Simulation summary

Calculations on TiCu3 in Pm-3m (on the lattice of TiPd3) with mBEEF yield a density of states within about 0.2 eV of the Fermi energy of 1.100 states/eV per atom, a mean Fermi speed of 2.880 10⁵ m/s, a spin polarization near EF of 47.87 % and a largest atomic spin magnetic moment of 1.269 Bohr magnetons.

Calculations on KV2S2O in P4/mmm with DFT (PBEsol) yield a density of states within about 0.4 eV of the Fermi energy of 0.341 states/eV per atom, a Voigt–Reuss–Hill shear modulus of 36.89 GPa, an E_VRH of 93.15 GPa, a maximum phonon frequency at Γ (simulation cell) of 624.6 cm⁻¹, a largest atomic spin magnetic moment of 1.312 Bohr magnetons and a Poisson's ratio (Voigt–Reuss–Hill average) of 0.263.

With rigid-ion Morse (force field), we obtain for MgGeO3 in Pbca (-2.25% biaxial strain in the (001) plane) a strain energy per atom of 6.882 meV/atom and a ⟨σ∥⟩ (tension positive) of -4.298 GPa.

With r2SCAN meta-GGA, we obtain for TiFe5 in F-43m (remark: doubtful) a density of states within about 0.2 eV of the Fermi energy of 0.399 states/eV per atom, a spin polarization near EF of -39.64 %, a Voigt–Reuss–Hill shear modulus of 94.24 GPa, an E_VRH of 235.6 GPa, a C11 of 265.4 GPa and a C12 of 102.7 GPa.

Calculations on WCr2PtN in P4/mmm with DFT (PBEsol) yield a magnetic moment per atom of 0.00 Bohr magnetons per atom.

Calculations on CH6F6N3Bi in R-3m with r2SCAN+D3(BJ) yield an atomic volume of 10.2 Å³/atom.

With HSE06 hybrid DFT, we obtain for HfTiIn4Al6 in I-42m an E_form of -0.11 eV atom⁻¹.

Calculations on CrRuP in Pnma (+2.4% biaxial strain in the (001) plane, other dimensions held) with HSE06 hybrid DFT yield a calculated minimum vertical band gap of 0.385 eV and a largest atomic spin magnetic moment of 3.434 Bohr magnetons.

Calculations on Zn4O3S in I-42m (+0.8% uniaxial strain along [110]) with B3LYP yield a calculated minimum vertical band gap of 2.631 eV.

Calculations on Pd8AgGe2 in C2/m with r2SCAN meta-GGA yield an E_form of -0.31 eV atom⁻¹.

Calculations on Hf5TeS3 in Cm with DFT (PBEsol) yield an atomic volume of 19.9 Å³/atom.

With HSE06 hybrid DFT, we obtain for W2Co2NiRh in C2 (+0.8% biaxial strain in the (001) plane) a density of states within about 0.2 eV of the Fermi energy of 0.543 states/eV per atom, a strain energy per atom of 2.844 meV/atom and a ⟨σ∥⟩ (tension positive) of 4.403 GPa.

With r2SCAN meta-GGA, we obtain for Li2MgHgN2 in R3m an E_form of -0.26 eV atom⁻¹.

With PBEsol+U, we obtain for Rb2ZnSnTe4 in I-42m (-1.5% uniaxial strain along [001]) a calculated minimum vertical band gap of 1.089 eV.

Calculations on SrCoPdO6 in P312 with HSE06 hybrid DFT yield a magnetic moment per atom of 0.33 Bohr magnetons per atom.

Calculations on CrB-type VB with r2SCAN meta-GGA yield an atomic volume of 9.0 Å³/atom. When it is measured, the volume is 9.43 Å³/atom (diffraction).